trigonal MgZn₂P₂ (#164) was studied in TASK, where its m_e* equals 0.30 m0.

monoclinic GeO₂ (#12) was studied in r²SCAN, where its mean atomic volume equals 9.8 Å³/atom. In experiments on GeO2 (P42/mnm), the volume is 9.21 Å³/atom (diffraction).

The (010) surface of Co2Hf3Ge4 (C2/m) (6.0 Å film) was studied in r²SCAN (remark: doubtful), where its surface formation energy equals 1.61 J/m^2.

Within HSE, monoclinic In₂Al₄As₃Sb₃ (#8) is found to have a calculated widest band gap in the vicinity of the Fermi level of 0.997 eV and a calculated E_LUMO − E_HOMO of 0.997 eV.

Within WC, orthorhombic Ca₂CoCuO₄ (#65) is found to have a N(E) within ~0.4 eV of E_F of 0.487 states/eV per atom, a spin polarization near the Fermi level of -53.51 % and a maximum site-projected spin moment of 2.299 μ_B.

VNi3 (Pmmn) was studied in PET-OMat-S (machine-learned potential) (remark: without LO-TO splitting), where its highest phonon wavenumber at q = 0 (without LO–TO splitting) equals 285 1/cm.

Within r²SCAN, manganese at the iron position in cubic FeRhPdZn (#216) (1 in 8) is found to have a substitutional energy of -0.82 eV.

Mn substituting for Fe in BaFe2B2O7 (R32) (1 in 6) was studied in r²SCAN (remark: not the ground state), where its calculated widest band gap in the vicinity of the Fermi level equals 1.567 eV and its calculated E_LUMO − E_HOMO equals 1.567 eV.

orthorhombic Ta₂NbV₃Ge₄ (#38) was studied in PET-OMAD-S (machine-learned potential), where its heat of formation equals -0.35 eV/atom.

Within r²SCAN, a neutral palladium vacancy in tetragonal RuPt₄Pd (#123) (54-atom cell) is found to have a N(E) within ~0.4 eV of E_F of 1.230 states/eV per atom.

Within LDA, the (112̄0) surface plane of hexagonal Mg₄PtPdGe₂ (#187) (10.9 Å film) (remark: doubtful) is found to have a N(E) within ~0.2 eV of E_F of 0.232 states/eV per atom.

The (112̄0) surface plane of rhombohedral MgLu₂TiO₆ (#148) (8.1 Å film) was studied in HISS, where its EA equals 1.93 eV.

Within WC, palladium at the iron position in rhombohedral BiFeO₃ (1 in 6) is found to have a total spin magnetic moment of the cell of 4 μ_B and a maximum site-projected spin moment of 3.475 μ_B.

Within rev-vdW-DF2, a nanosheet of monoclinic MoVSe₄ (#6) (2 layers) is found to have a calculated electronic band gap of 0.00 eV.

Within HSE, the (1 1 0) surface plane of orthorhombic TiSnS₂Se₂ (#44) (10.2 Å film) (remark: doubtful: this k-mesh is coarse for a metal) is found to have an ionisation energy of 6.36 eV.

tetragonal La₂Ta₄Si₃GeC₂ (#107) was studied in optB86b-vdW (remark: doubtful: it includes the strain energy of another functional's geometry), where its mixing energy relative to LaTa₂Si₂C and LaTa₂Ge₂C in the P4/mmm structure equals -0.728 meV atom⁻¹.